Calculated properties

formula, space group, system, functional, remark, result, measured
orthorhombic Tl2Ba2CuO6, No. 64, -2.4% biaxial strain in the (001) plane, PBE+D3, -, volume 16.1 Å³ per atom, unstrained Tl2Ba2CuO6 (Cmce): volume = 15.87 Å³/atom (diffraction)
Pb4GeSeTe4, R3m, "+1.6% biaxial strain in the (0001) plane, other dimensions held", PBEsol, -, calculated band gap 0.58 eV, -
orthorhombic ordered InSe0.5S0.5, No. 31, -, MACE-MPA-0 (machine-learned potential), -, volume 27.0 Å³ per atom, -
monoclinic NiSnNb2O8, No. 12, on the lattice of NiSnV2O8, PBE, -, net moment 0.17 μB per atom, -
orthorhombic CsRbCoF4, No. 62, -, PBE+U, -, volume 21.8 Å³ per atom, -
EuTiO3, Pm-3m, +1.5% biaxial strain in the (001) plane, PBEsol, -, calculated band gap 0.00 eV, -
Nb5C2N3, R-3m, at 8 GPa, PET-OMat-S (machine-learned potential), -, volume 11.0 Å³ per atom, -
hexagonal NbTiS4, No. 187, -, PBE+D3(BJ), without LO-TO splitting, top optical phonon 397 cm⁻¹, -